Simulation summary

* TaMoN (P4/nmm), C substituting for N, 1 in 8: LAK (remark: doubtful: it includes the strain energy of another functional's geometry) substitution energy E_sub 0.95 eV
* ZrHf3O8 (C222): PBEsol calculated bandgap energy 4.15 eV
* 2H-SiC (P6₃mc): PBEsol cell volume per atom 10.5 Å³ per atom; vs measured: volume = 10.34 Å³/atom (diffraction)
* trigonal ZnCdMgTe₃(11-20) slab (P3m1), 6.8 Å film: PBE0@PBE electron affinity (EA) 3.06 eV
* hexagonal perovskite NiRbCl₃, neutral point defect Niᵢ, 30-atom cell: PBEsol total magnetization of the cell 12 μ_B, maximum site-projected spin moment 1.416 μ_B
* TaWS4 (Cm), sheet, 2 layers: PBE+D3(BJ) vacuum work function 5.84 eV
* monoclinic Al₈P₇Sb (Cm): HSE06@PBE calculated bandgap energy 1.47 eV
* trigonal Si₂CGe (P3m1), neutral point defect Va(C) (site 1 of 3), 36-atom cell: PBEsol density of electronic states g(E) within roughly 0.4 eV on either side of the Fermi level 0.234 states/eV per atom